According to r²SCAN+D3(BJ), β-indium(II) selenide (space group P6₃/mmc) (uniaxial [11-20] strain of -0.5%) (remark: without LO-TO splitting) has a highest optical phonon frequency at Γ of 229 cm-1. Measurements on unstrained InSe (P63/mmc) find a highest zone-centre phonon of 227 cm⁻¹ (micro-Raman at room temperature).
At the r2SCAN level, Au₂BaSiTe₃Se (space group P1) (remark: without LO-TO splitting) shows a highest optical phonon frequency at Γ of 384 cm-1.
According to PBEsol, PdB (space group Cmcm) (remark: without LO-TO splitting) has a highest optical phonon frequency at Γ of 808 cm-1.
According to PBEsol, Bi₃Y₄Sb (space group Cmmm) (remark: without LO-TO splitting) has a highest optical phonon frequency at Γ of 172 cm-1.
At the r2SCAN level, AlInCuLiTe₄ (space group I-4) (remark: without LO-TO splitting) shows a highest optical phonon frequency at Γ of 357 cm-1.
According to r2SCAN, InTiHf (space group P4/nmm) (remark: without LO-TO splitting) has a highest optical phonon frequency at Γ of 196 cm-1.
According to CHGNet 0.3.0 (machine-learned potential), NaAgAl2S4 (space group I-4) (remark: without LO-TO splitting) has a highest optical phonon frequency at Γ of 359 cm-1.
At the PET-OMAD-S (machine-learned potential) level, InAl₄As₃Bi₂ (space group Imm2) (remark: without LO-TO splitting) shows a highest optical phonon frequency at Γ of 340 cm-1.